Simulation summary

* Mg₅CdPt₄Au₂ [I4/mmm, tetragonal]: r2SCAN+SOC mean atomic volume 16.3 Å3/atom
* B₂NP [P4̄m2, tetragonal], (001) plane strained biaxially by +2%, remaining dimensions unchanged: rSCAN calculated band gap 0.74 eV
* SnGeSi₄ [P3m1, trigonal]: PET-OMAD-S (machine-learned potential) softest optical mode frequency at q = 0 (negative if unstable) 52.36 cm-1, directionally averaged lattice thermal conductivity κL at room temperature 29.57 W/(m K), κL perpendicular to c at room temperature 34.45 W/(m K), κL along the c axis at room temperature 19.80 W/(m K), mean phonon thermal conductivity κph at room temperature, excluding phonon-isotope scattering 33.10 W/(m K)
* Ir₄NiAu [P4/mmm, tetragonal]: PBEsol softest optical mode frequency at q = 0 (negative if unstable) 59.50 cm-1
* ordered Ge₀.₅Sn₂.₅C [R3m, rhombohedral]: r²SCAN ρ 6.427 g cm⁻³, mean radius of the first coordination shell around the tin site 2.784 Å
* LuTaN2O [Pmc21]: r²SCAN (remark: without LO-TO splitting) highest optical phonon frequency at Γ 931 cm-1
* ZnRh₃ [P6̄m2, hexagonal]: PET-OMat-S (machine-learned potential) ΔHf -0.09 eV per atom
* CsYIn₂Br₆ [R3, rhombohedral]: PBEsol relative permittivity εr (electronic contribution, averaged over directions) 3.906, orientationally averaged refractive index in the long-wavelength limit 1.976
* Er₂PdAg [P4/mmm, tetragonal]: r²SCAN ΔHf -0.68 eV per atom
* NbSnS₂Se₂ [P6̄m2, hexagonal]: r2SCAN+D3(BJ) ρ 5.427 g cm⁻³, mean nearest-neighbour distance 2.606 Å, cell length a 3.525 Å, c lattice constant 12.33 Å, average of the 6 shortest interatomic distances from the Nb site 2.524 Å
* Nb₂PdNiZn₂In₂ [P4̄m2, tetragonal]: MACE-MPA-0 (machine-learned potential) (remark: doubtful: it relaxed to a cell whose proportions differ from the given one's by over 8%) ΔHf -0.03 eV per atom
* B₃P₂Sb [P3m1, trigonal], under biaxial strain of -1.5% in the (0001) plane: sX-LDA calculated band gap 0.30 eV
* V₃PtN [Pm3̄m, cubic]: r²SCAN ΔHf -0.89 eV per atom
* LaIn2BiS4 [P2/m]: r²SCAN ΔHf -1.03 eV per atom
* ordered HgS₀.₂₅Te₀.₇₅ [Cm, monoclinic]: r²SCAN ρ 7.644 g cm⁻³, mean nearest-neighbour distance 2.709 Å, cell length a 16.79 Å, lattice constant b 4.546 Å, c lattice constant 7.820 Å, angle β between the conventional lattice vectors a and c 117.6 deg
* VMoSi4 [C2/m]: r2SCAN+D3(BJ)-ATM density of states N(E) averaged over approximately EF ± 0.2 eV 0.330 states/eV per atom
* CaZn₅As₄ [P3̄m1, trigonal]: PBEsol mean atomic volume 19.1 Å3/atom
* CdHg₂Te₃ [Cmc2₁, orthorhombic]: Stillinger-Weber (force field) softest optical mode frequency at q = 0 (negative if unstable) 41.79 cm-1
* TaMo₅ [P2/m, monoclinic]: HSE12s calculated band gap 0.00 eV
* Ba₂CuIrGe₆ [Amm2, orthorhombic]: r²SCAN density of states N(E) averaged over approximately EF ± 0.2 eV 0.393 states/eV per atom
* Sc₂O₃ [P6₃/mmc, hexagonal], using the In₂O₃ cell parameters: r²SCAN (remark: without LO-TO splitting) highest optical phonon frequency at Γ 600 cm-1; vs measured: unstrained Sc2O3 (Ia-3): highest zone-centre phonon = 669 cm⁻¹ (powder, Raman)
* In₂Al₅As₆Sb [R3m, rhombohedral], under biaxial strain of -0.75% in the (0001) plane: r2SCAN+D3(BJ) mean atomic volume 24.6 Å3/atom
* LaPd₂SbAs [Cmcm, orthorhombic], using the LaMn₂SbAs cell parameters: r²SCAN softest optical mode frequency at q = 0 (negative if unstable) -48.90 cm-1
* SrAgSn [Imm2, orthorhombic]: PET-OMAD-S (machine-learned potential) mean atomic volume 26.2 Å3/atom
* Ti₅MoN₆ [P3̄m1, trigonal]: vdW-DF3-opt1 mean atomic volume 9.5 Å3/atom
* Li₂PtH₆ [Fm3̄m, cubic]: PBEsol calculated band gap 2.52 eV
* Sc₂InAlN₄ [P2/m, monoclinic]: r²SCAN (remark: without LO-TO splitting) highest optical phonon frequency at Γ 696 cm-1
* BaIrF₆ [R3̄m, rhombohedral]: SevenNet-l3i5 (machine-learned potential) mean atomic volume 15.5 Å3/atom; vs measured: BaIrF6 (R-3): volume = 14.38 Å³/atom (293 K, diffraction)
* TaNb₂Ru₆Pt₃ [C2/m, monoclinic]: r2SCAN+SOC ΔHf -0.46 eV per atom
* BaOsO3 [Pm-3m], at 16 GPa: CHGNet 0.3.0 (machine-learned potential) softest optical mode frequency at q = 0 (negative if unstable) 57.82 cm-1
* Ba₂Sr₂Zn₄Si₃Ge [I4mm, tetragonal]: PET-OMAD-S (machine-learned potential) single-crystal elastic constant C44 25.35 GPa, Poisson's ratio (Hill) 0.236, polycrystalline P-wave velocity 3.774 km s⁻¹, polycrystalline transverse sound velocity 2.219 km s⁻¹, θD from the mean sound velocity 255.1 K
* zinc-blende CdS [F-43m]: r²SCAN cell length a 5.883 Å, ρ 4.712 g cm⁻³, mean nearest-neighbour distance 2.548 Å, average distance from S to its 4 nearest neighbors 2.548 Å; vs measured: a = 5.818 Å (β (cubic)), density = 4.82 g/cm³ (cubic)